formula	space group	system	theory	remark	result	measured
intermetallic EuScZn4	Pmmm, no. 47	-	SOGGA11	-	net spin moment 1.15 μB/atom	-
CsCl-type CoSi	Pm-3m	+1% uniaxial strain along [001], other dimensions held	DFT-PBEsol	without LO-TO splitting	highest optical phonon frequency at Γ 278 cm⁻¹	unstrained CoSi (P213): highest zone-centre phonon = 420 cm⁻¹ (single crystal, infrared reflectivity)
intermetallic Mn4Pd3Fe	P4/mmm, no. 123	-	DFT-PBEsol	-	D(E) averaged from about 0.2 eV below to about 0.2 eV above EF 0.669 states/eV per atom; spin polarisation in the vicinity of the Fermi level 26.56 %; Voigt–Reuss–Hill shear modulus 73.13 GPa; Hill Young's modulus EH 190.8 GPa; elastic stiffness c11 245.7 GPa; elastic stiffness c12 88.03 GPa	-
intermetallic YTiAl4	F-43m, no. 216	-	DFT (r2SCAN)	-	λ 0.110; mean free path of electrons at 300 K 15.02 nm	-